{"formula": "Sr2FeNbO6", "sg": "#12", "case": "uniaxially strained by +2.4% along [010]", "xc": "MS-PBEl", "remark": "not the ground state", "net magnetic moment [μB per atom]": 0.10}
{"formula": "akimotoite (MgSiO3)", "sg": "#148", "case": "biaxially strained by +3% in the (11-20) plane", "xc": "HSE06 hybrid DFT", "calculated band gap [eV]": 7.53, "measured": "unstrained MgSiO3 (enstatite, Pbca): band gap = 8.8 eV (300 K, normal-incidence specular reflectance)"}
{"formula": "L12 FePd3", "xc": "r2SCAN meta-GGA", "density of states within about 0.2 eV of the Fermi level [states/eV per atom]": 0.545, "spin polarisation near the Fermi level [%]": -49.16, "largest spin moment on one atom [μB]": 3.579, "measured": "ordered moment = 2.7 μB (Cu3Au type, for Fe)"}
{"formula": "C8H7AsO2", "sg": "#4", "xc": "r2SCAN+D3(BJ)", "formation energy [eV per atom]": -0.13}
{"formula": "Ti2IrPtCu2Al2", "sg": "#115", "xc": "PET-OMat-S (machine-learned potential)", "volume [Å³ per atom]": 14.4}
{"formula": "Rb3SbBr6", "sg": "#225", "xc": "WC", "volume [Å³ per atom]": 40.7}
{"formula": "RbCeS2", "sg": "#166", "case": "+2.25% shear deformation between [11-20] and [0001]", "xc": "r2SCAN meta-GGA", "net magnetic moment [μB per atom]": 0.25}
{"formula": "TaNb2Cr2N5", "sg": "#44", "xc": "r2SCAN meta-GGA", "remark": "doubtful: it includes the strain energy of another functional's geometry", "formation energy [eV per atom]": -0.98}
{"formula": "Pb3MgS4", "sg": "#25", "xc": "WC", "remark": "doubtful: it includes the strain energy of another functional's geometry", "formation energy [eV per atom]": -0.72}
{"formula": "Hf3TaSiGe", "sg": "#40", "xc": "r2SCAN meta-GGA", "density [g/cm³]": 12.50, "mean distance to the nearest neighbour [Å]": 2.701, "lattice constant a [Å]": 9.042, "lattice constant b [Å]": 5.213, "lattice constant c [Å]": 9.212}
{"formula": "Nb4Mo3Ir2", "sg": "P-3m1", "xc": "PET-OMat-S (machine-learned potential)", "formation energy [eV per atom]": -0.19}
{"formula": "CoNiCu2", "sg": "P-6m2", "xc": "SevenNet-l3i5 (machine-learned potential)", "remark": "without LO-TO splitting", "highest zone-center phonon frequency [cm⁻¹]": 285}
{"formula": "Ti6C5Se", "sg": "#12", "xc": "SevenNet-0 (machine-learned potential)", "lowest optical phonon at the zone centre (negative if imaginary) [cm⁻¹]": 142.2}
{"formula": "chalcopyrite ZnGeAs2", "case": "biaxially strained by +3% in the (100) plane", "xc": "SevenNet-0 (machine-learned potential)", "energy relative to the unstrained cell [meV/atom]": 7.181, "mean in-plane stress, positive in tension [GPa]": 1.643}
{"formula": "SiO2", "sg": "#1", "xc": "DFT (PBEsol)", "remark": "doubtful: it relaxed to a cell whose proportions differ from the given one's by over 8%", "volume [Å³ per atom]": 17.2, "measured": "volume = 14.74 Å³/atom (diffraction)"}
{"formula": "Rh7Ni5", "sg": "#25", "xc": "HSE06 hybrid DFT", "calculated band gap [eV]": 0.00}